Simulation summary

With DFT-HSE06, we obtain for ScLa2Y in P4/mmm (remark: without LO-TO splitting) a maximum zone-center phonon frequency (no LO-TO splitting) of 160 cm-1.

Calculations on Pb2CdS3 in P-3m1 with PET-OMat-S (machine-learned potential) (remark: without LO-TO splitting) yield a maximum zone-center phonon frequency (no LO-TO splitting) of 228 cm-1.

Calculations on Si5C3 in R3m (uniaxial [0001] strain of +2%) with non-SCC DFTB (tight binding) (remark: doubtful: it relaxed to a cell whose proportions differ from the given one's by over 8%; without LO-TO splitting) yield a maximum zone-center phonon frequency (no LO-TO splitting) of 993 cm-1.

With Stillinger-Weber (force field), we obtain for Cd4Hg2STe5 in P3m1 (-2% biaxial strain in the (0001) plane) (remark: without LO-TO splitting) a maximum zone-center phonon frequency (no LO-TO splitting) of 321 cm-1.

With AM05, we obtain for rock-salt TaC (remark: without LO-TO splitting) a maximum zone-center phonon frequency (no LO-TO splitting) of 569 cm-1.

Calculations on K2HfTeO6 in Fm-3m (uniaxial [001] strain of +2.4%) with DFT-PBEsol (remark: without LO-TO splitting) yield a maximum zone-center phonon frequency (no LO-TO splitting) of 812 cm-1.

Calculations on BaMg2In2 in I4/mmm with DFT-r2SCAN (remark: without LO-TO splitting) yield a maximum zone-center phonon frequency (no LO-TO splitting) of 203 cm-1.

Calculations on AgCuCdSnSeS3 in P1 (+1.5% biaxial strain in the (010) plane) with PET-MAD-S 1.6 (machine-learned potential) (remark: without LO-TO splitting) yield a maximum zone-center phonon frequency (no LO-TO splitting) of 300 cm-1.

Calculations on CaFe2Al3 in P4/mmm with DFT-r2SCAN (remark: without LO-TO splitting) yield a maximum zone-center phonon frequency (no LO-TO splitting) of 364 cm-1.

With DFT-PBEsol, we obtain for BaPtAl3 in I4mm (same cell size and shape as BaPtSi3) (remark: without LO-TO splitting) a maximum zone-center phonon frequency (no LO-TO splitting) of 373 cm-1.

With DFT-PBEsol, we obtain for GaTaO4 in Cmmm (remark: without LO-TO splitting) a maximum zone-center phonon frequency (no LO-TO splitting) of 819 cm-1.

Calculations on Sn2NbTe2 in I4/mmm with vdW-DF2 (remark: without LO-TO splitting) yield a maximum zone-center phonon frequency (no LO-TO splitting) of 142 cm-1.

Calculations on LaRhZnGe2 in I-4m2 with DFT-PBEsol (remark: without LO-TO splitting) yield a maximum zone-center phonon frequency (no LO-TO splitting) of 220 cm-1.

Calculations on ZnGa2S2Te2 in C2 with PET-OMAD-S+D3(BJ) (machine-learned potential) (remark: without LO-TO splitting) yield a maximum zone-center phonon frequency (no LO-TO splitting) of 324 cm-1.

Calculations on Ge7Si in Cm (strained +2.25% in shear between [100] and [010]) with GFN1-xTB (tight binding) (remark: without LO-TO splitting) yield a maximum zone-center phonon frequency (no LO-TO splitting) of 311 cm-1.

With DFT-PBEsol, we obtain for cubic CdS in F-43m (strained +4.5% in shear between [001] and [110]) (remark: without LO-TO splitting) a maximum zone-center phonon frequency (no LO-TO splitting) of 233 cm-1. Experiment gives CdS (F-43m) a highest zone-centre phonon of 246 cm⁻¹ (film, 4.1 nm, 100 K, in situ resonant Raman).

Calculations on Ca2SnF8 in C2/m with DFT-HSE06 (remark: without LO-TO splitting) yield a maximum zone-center phonon frequency (no LO-TO splitting) of 620 cm-1.

Calculations on CoAl5 in Pmmm with PET-OMat-S (machine-learned potential) (remark: without LO-TO splitting) yield a maximum zone-center phonon frequency (no LO-TO splitting) of 406 cm-1.

Calculations on SrAlGaPo4 in I222 with DFT-HSE06 (remark: without LO-TO splitting) yield a maximum zone-center phonon frequency (no LO-TO splitting) of 293 cm-1.

Calculations on Na4HClBr2 in P2/m with SevenNet-0 (machine-learned potential) (remark: without LO-TO splitting) yield a maximum zone-center phonon frequency (no LO-TO splitting) of 598 cm-1.

With DFT-HSE06, we obtain for Mn2InC2 in Cmmm (remark: not the ground state; doubtful; without LO-TO splitting) a maximum zone-center phonon frequency (no LO-TO splitting) of 974 cm-1.

With DFT-PBEsol, we obtain for Pb3Ge5 in Pmm2 (remark: without LO-TO splitting) a maximum zone-center phonon frequency (no LO-TO splitting) of 241 cm-1.

With DFT-PBEsol, we obtain for RbCdYBr5Cl in P1 (uniaxial [001] strain of +2%) (remark: without LO-TO splitting) a maximum zone-center phonon frequency (no LO-TO splitting) of 248 cm-1.

With DFT-PBEsol, we obtain for GaAl2BN4 in I-4 (remark: without LO-TO splitting) a maximum zone-center phonon frequency (no LO-TO splitting) of 788 cm-1.